Sc2Se2Te [Immm], lattice parameters set to Y2Se2Te values by DD-r2SCANH -> computed smallest direct gap 2.389 eV
MgZnCd2Te4 [Cm], +1.5% biaxial strain in the (010) plane by GLLB-SC -> computed smallest direct gap 1.722 eV
GaAl3AsSb3 [R3m] by PBEsol0 -> computed smallest direct gap 1.490 eV
zinc blende BP [F-43m], -3.6% isotropic strain within the (111) plane by r2SCAN -> computed smallest direct gap 2.986 eV [experiment: BP (F-43m): smallest direct gap 4.25 eV (film, photo- and electroreflectance)]
scheelite LuVO4, sheared by +4.5% between the [100] and [001] axes by PBEsol -> computed smallest direct gap 2.538 eV [experiment: unstrained LuVO4 (I41/amd): band gap 3.8 eV (single crystal)]
AuTlBr4 [C2/m], -2.25% (010) biaxial strain, out-of-plane dimension fixed by rVV10 -> computed smallest direct gap 0.569 eV
In2GaAlN4 [R3m] by SCAN -> computed smallest direct gap 0.805 eV
TlNbOBr4 [C2], sheared by +5.4% between the [010] and [100] axes by SCAN0 -> computed smallest direct gap 3.064 eV
SrGeF [R-3m] by LDA -> computed smallest direct gap 0.374 eV
Ga2SSe2 [Imm2], -1% isotropic strain within the (001) plane by M06 -> computed smallest direct gap 3.102 eV
Al3PAs2 [I-4m2], -0.8% isotropic strain within the (110) plane by r2SCAN -> computed smallest direct gap 2.128 eV
NaBiTi2O6 [P4mm] by HSE06 -> computed smallest direct gap 4.304 eV [experiment: Bi0.5Na0.5TiO3 (rhombohedral perovskite, R3c): band gap 3.07 eV (powder, UV-vis absorption)]
Sb4O2S2TeSe [Cm] by DD-RSH-CAM -> computed smallest direct gap 1.290 eV
LaCu2InO4 [P-3m1] by B3PW91 -> computed smallest direct gap 2.612 eV
wurtzite ZnTe [P63mc] by DSH -> computed smallest direct gap 2.530 eV [experiment: ZnTe (P63mc): band gap 2.3 eV (nanostructure, micro-photoluminescence of single nanowires at room temperature)]
Lu3GaC2F4 [Cm] by PBEsol -> computed smallest direct gap 1.735 eV
ordered Hg0.4Zn0.6S [R3m], [11-20] axis strained uniaxially by -1% by HSE06 -> computed smallest direct gap 1.548 eV, energy relative to the unstrained cell 0.467 meV/atom, uniaxial stress, positive in tension -0.675 GPa
B7N5P2 [I-4m2] by r2SCAN -> computed smallest direct gap 1.368 eV
monoclinic AgCNS, sheared by +1.5% between the [010] and [100] axes by LDA -> computed smallest direct gap 2.363 eV
MgZnO2 [P4/nmm] by HSE06 -> computed smallest direct gap 4.741 eV [experiment: MgZnO2 (alloy, P63mc): band gap 4.5 eV (film)]
Ca4ZnO5 [I4], sheared by +3.6% between the [001] and [110] axes by HSE06 -> computed smallest direct gap 4.836 eV, energy relative to the unstrained cell 4.013 meV/atom, shear stress 2.735 GPa
K2AlTlI6 [R3], lattice parameters set to K2ScTlI6 values by HSE06 -> computed smallest direct gap 2.953 eV
MgCu2SiS4 [Pmn2_1], -3.6% (010) biaxial strain, out-of-plane dimension fixed by HSE06 -> computed smallest direct gap 3.429 eV [experiment: unstrained MgCu2SiS4 (Pmn21): band gap 3.2 eV (powder, UV/Vis/NIR diffuse reflectance)]
MgSe2 [Pnnm] by HSE06 -> computed smallest direct gap 2.216 eV
Ba2BeN2 [I4/mmm] by DD-RSH-CAM -> computed smallest direct gap 2.139 eV
In2Ga4AlP7 [Imm2], -1% uniaxial strain along [100] by HISS -> computed smallest direct gap 2.398 eV
ordered ZnS0.5Se0.5 [Pmm2] by HSEsol -> computed smallest direct gap 2.625 eV
NaPdO6Br [P312] by DD-RSH-CAM -> computed smallest direct gap 4.717 eV
GeBi4Te7 [P-3m1], -1% isotropic strain within the (0001) plane by HSE06 -> computed smallest direct gap 1.030 eV [experiment: unstrained GeBi4Te7 (P-3m1): band gap 0.21 eV (electrical resistivity)]
Cs2Pb2BrCl5 [Cm] by PBEsol -> computed smallest direct gap 3.119 eV
KNaAsH [P3m1], on the lattice of KNaPH by r2SCAN -> computed smallest direct gap 1.732 eV
In6P5Sb [C222] by HISS -> computed smallest direct gap 1.272 eV [experiment: In6P5Sb (alloy, F-43m): band gap 1.03 eV (film, 10 K, fit to optical absorption spectrum)]